Calculated properties

Al$_{3}$Ga$_{2}$P$_{3}$As$_{2}$ (space group Cm, no. 8); DFT (PBEsol) (remark: without LO-TO splitting); highest Γ-point phonon frequency: 432 cm-1
Pb6SeS5 (space group C2/m); DFT (PBE) (remark: without LO-TO splitting); highest Γ-point phonon frequency: 213 cm-1
ZnPbSe$_{2}$ (space group R3m, no. 160); PET-MAD-S 1.6+D3(BJ) (machine-learned potential) (remark: without LO-TO splitting); highest Γ-point phonon frequency: 256 cm-1
CuAgTi$_{2}$ (space group P4mm, no. 99); DFT (PBEsol) (remark: without LO-TO splitting); highest Γ-point phonon frequency: 304 cm-1
W$_{6}$Ta (space group C2/m, no. 12); SevenNet-0 (machine-learned potential) (remark: without LO-TO splitting); highest Γ-point phonon frequency: 158 cm-1
Bi$_{2}$ZnSe$_{4}$ (space group R$\bar{3}$m, no. 166); PET-OMAD-S+D3(BJ) (machine-learned potential) (remark: without LO-TO splitting); highest Γ-point phonon frequency: 196 cm-1
Sc$_{2}$S$_{2}$Se (space group I$\bar{4}$m2, no. 119); r2SCAN meta-GGA (remark: without LO-TO splitting); highest Γ-point phonon frequency: 379 cm-1
Zr$_{2}$Hf$_{3}$N$_{5}$ (space group Immm, no. 71); DFT (PBEsol) (remark: without LO-TO splitting); highest Γ-point phonon frequency: 544 cm-1
CrW$_{2}$NbP$_{2}$ (space group P4mm, no. 99); DFT (PBE) (remark: without LO-TO splitting); highest Γ-point phonon frequency: 360 cm-1
TiHf$_{3}$CN$_{3}$ (space group P4mm, no. 99); DFT (PBE) (remark: without LO-TO splitting); highest Γ-point phonon frequency: 603 cm-1
Ni$_{2}$GeSi (space group Pmc2$_{1}$, no. 26); DFT (PBEsol) (remark: without LO-TO splitting); highest Γ-point phonon frequency: 382 cm-1
Ti$_{2}$PBr (space group P$\bar{6}$m2, no. 187); SevenNet-l3i5 (machine-learned potential) (remark: without LO-TO splitting); highest Γ-point phonon frequency: 465 cm-1
AlIn$_{4}$P$_{3}$As$_{2}$ (space group R3m, no. 160); DFT (PBE) (remark: without LO-TO splitting); highest Γ-point phonon frequency: 414 cm-1
Zn5S2Se2Te (space group Imm2); MACE-MPA-0 (machine-learned potential) (remark: without LO-TO splitting); highest Γ-point phonon frequency: 293 cm-1
ZrSnS4 (space group P2/m); PET-MAD-S 1.6+D3(BJ) (machine-learned potential) (remark: without LO-TO splitting); highest Γ-point phonon frequency: 346 cm-1
Pb$_{5}$S$_{4}$Se (space group R$\bar{3}$m, no. 166); DFT (PBEsol) (remark: without LO-TO splitting); highest Γ-point phonon frequency: 231 cm-1
MoGeSi (space group Pnma, no. 62); MACE-MPA-0 (machine-learned potential) (remark: without LO-TO splitting); highest Γ-point phonon frequency: 333 cm-1
Co6Pd (space group C2/m); MEAM (force field) (remark: without LO-TO splitting); highest Γ-point phonon frequency: 334 cm-1
Nb$_{3}$TaO$_{8}$ (space group Cmmm, no. 65); SevenNet-l3i5 (machine-learned potential) (remark: without LO-TO splitting); highest Γ-point phonon frequency: 606 cm-1
Al$_{4}$RuOs (space group C2/m, no. 12); PET-MAD-S 1.6+D3(BJ) (machine-learned potential) (remark: without LO-TO splitting); highest Γ-point phonon frequency: 465 cm-1
Ni$_{2}$Fe$_{3}$ (space group C2/m, no. 12); PET-OMat-S (machine-learned potential) (remark: without LO-TO splitting); highest Γ-point phonon frequency: 284 cm-1
Mo$_{2}$AsP (space group Pmn2$_{1}$, no. 31); SevenNet-0 (machine-learned potential) (remark: without LO-TO splitting); highest Γ-point phonon frequency: 345 cm-1
Ga$_{4}$PtRhLi$_{2}$ (space group R$\bar{3}$m, no. 166); PET-MAD-S 1.6 (machine-learned potential) (remark: without LO-TO splitting); highest Γ-point phonon frequency: 370 cm-1
CoAg (space group P-6m2); DFT (PBEsol) (remark: without LO-TO splitting); highest Γ-point phonon frequency: 229 cm-1
VCrO$_{4}$ (space group I4$_{1}$md, no. 109); DFT (PBE) (remark: without LO-TO splitting); highest Γ-point phonon frequency: 697 cm-1 [experiment: VCrO4 (Cmcm): highest zone-centre phonon 930 cm⁻¹ (powder, Raman spectroscopy)]
ZnCo$_{3}$Si$_{5}$ (space group P3m1, no. 156); DFT (PBE) (remark: without LO-TO splitting); highest Γ-point phonon frequency: 352 cm-1
TiCuAl3 (space group P3m1); PET-OMat-S (machine-learned potential) (remark: without LO-TO splitting); highest Γ-point phonon frequency: 356 cm-1
Cu$_{3}$Co (space group R$\bar{3}$m, no. 166); DFT (PBEsol) (remark: without LO-TO splitting); highest Γ-point phonon frequency: 278 cm-1
W$_{3}$Ge$_{2}$Si$_{4}$ (space group C2/m, no. 12); DFT-LDA (remark: without LO-TO splitting); highest Γ-point phonon frequency: 416 cm-1
LuLaO$_{3}$ (space group P2$_{1}$/m, no. 11); DFT (PBE) (remark: without LO-TO splitting); highest Γ-point phonon frequency: 534 cm-1
In$_{3}$P$_{2}$As (space group I4/mmm, no. 139); PET-MAD-S 1.6 (machine-learned potential) (remark: without LO-TO splitting); highest Γ-point phonon frequency: 246 cm-1
Al$_{2}$CuNi (space group Imm2, no. 44); PET-OMat-S (machine-learned potential) (remark: without LO-TO splitting); highest Γ-point phonon frequency: 379 cm-1